| compound | symmetry | case | functional | remark | result | lab value |
|---|---|---|---|---|---|---|
| BaYMn2O5 | P4/mmm, no. 123 | +2.4% axial strain along [001] at fixed cross-section | PBEsol | not the ground state | total magnetic moment per atom 0.91 Bohr magnetons per atom | unstrained BaYMn2O5 (P4/nmm): saturation moment per atom = 0.1056 μB (powder, magnetization) |
| SnO | Pmn2_1, no. 31 | - | optB88-vdW | - | bulk modulus K 17 GPa | SnO (P4/nmm): bulk modulus = 35 GPa |
| In6Se5S | - | sheet | PBEsol | - | lattice parameter a 6.876 angstrom; avg. NN distance rNN 2.602 angstrom; geometric thickness (center to center of the outermost atoms) 5.375 angstrom; shortest S nearest-neighbour distance 2.529 angstrom; maximum first-shell S–neighbour separation r_max 2.529 angstrom | - |
| Ba2Mn3As2O2 | I-4m2 | -1% uniaxial strain along [110] | PBEsol | - | lattice parameter a 4.030 angstrom; c 19.96 angstrom; calculated density 6.365 g/cm3; avg. NN distance rNN 2.368 angstrom; shortest Ba nearest-neighbour distance 2.723 angstrom; maximum first-shell Ba–neighbour separation r_max 2.732 angstrom | - |
| YIn2AlO6 | R3, no. 146 | +1.6% axial strain along [0001] at fixed cross-section | PBE | - | electron band mass 0.29 m_e | - |
| La3Ir8Ag | R3m | - | r²SCAN+D3(BJ)+SOC | - | density of states within about 0.4 eV of the Fermi energy 0.733 states/eV per atom | - |
| Ni3Sb | Pm-3m, no. 221 | - | SevenNet-0 (machine-learned potential) | without LO-TO splitting | top zone-centre optical mode 196 cm⁻¹ | - |
| PtAsF | - | free-standing 2D crystal, +3% in-plane uniaxial strain perpendicular to the shortest lattice vector, other dimensions fixed | PBE | doubtful | E_vac − E_CBM 4.12 eV | - |
| MnMoO4 | Cmmm, no. 65 | biaxially strained by +0.5% in the (010) plane | PET-OMat-S (machine-learned potential) | - | strain-induced change in total energy 8.767 meV atom⁻¹; direction-averaged in-plane stress σip (positive for tension) 2.336 GPa | - |
| Ba2InTaO6 | P4/mmm, no. 123 | - | HSEsol | - | calculated energy band gap 1.78 eV | - |
| Al3N2Sb | P3m1 | - | PBEsol | - | calculated density 4.302 g/cm3; avg. NN distance rNN 2.039 angstrom; lattice parameter a 3.097 angstrom; c 10.72 angstrom; average of the 4 shortest interatomic distances from the N site 1.895 angstrom | - |
| ordered AgMg0.5Hg0.5AsS3 | P1, no. 1 | - | HSE06@PBE | - | calculated energy band gap 2.37 eV | - |
| ordered Zr0.5Ti0.5S2 | P-3m1, no. 164 | [0001], [1-100] shear strain component = +1.8% | HSE06 | doubtful: the step to a band edge, which was taken from another method's bands, may not hold here | calculated energy band gap 0.77 eV | - |
| MgAg2SiTe4 | Fmm2, no. 42 | - | SevenNet-0 (machine-learned potential) | - | energy difference ΔE with respect to the I-4 ordered configuration 5.358 meV atom⁻¹ | - |
| LiReSbBi | I4/mmm | - | r2SCAN | doubtful | total magnetic moment per atom 0.13 Bohr magnetons per atom | - |
| InGa3P4 | R3m | +2.4% uniaxial strain along [1-100] | WC | - | calculated energy band gap 0.61 eV | - |